We ran DFT (r2SCAN) on In<sub>2</sub>ScGaO<sub>6</sub> (indium scandium gallium oxide) (space group R3) and found that its theoretical maximum gap around the Fermi energy is 3.085 eV and its theoretical energy gap between occupied and unoccupied states is 3.085 eV.
We ran PW91 on substitutional antimony on the selenium site in ordered W<sub>0.5</sub>Mo<sub>0.5</sub>SeTe (space group P-6m2) (12.5% Sb doping) and found that its theoretical maximum gap around the Fermi energy is 0.529 eV and its theoretical energy gap between occupied and unoccupied states is 0.000 eV.
When K substituting for Na in NaLi2H3 (space group P-3m1) (1 in 9) is calculated with DFT (PBEsol), the theoretical maximum gap around the Fermi energy is 3.713 eV and the theoretical energy gap between occupied and unoccupied states is 3.713 eV.
When a neutral oxygen interstitial defect in BN (space group P-6m2) (36 atoms/cell) is calculated with HSE06@PBE, the theoretical maximum gap around the Fermi energy is 4.704 eV and the theoretical energy gap between occupied and unoccupied states is 4.704 eV. When undoped BN (P-6m2) is measured, the optical gap is 6.04 eV (deep-UV cryogenic micro-photoluminescence of the exciton).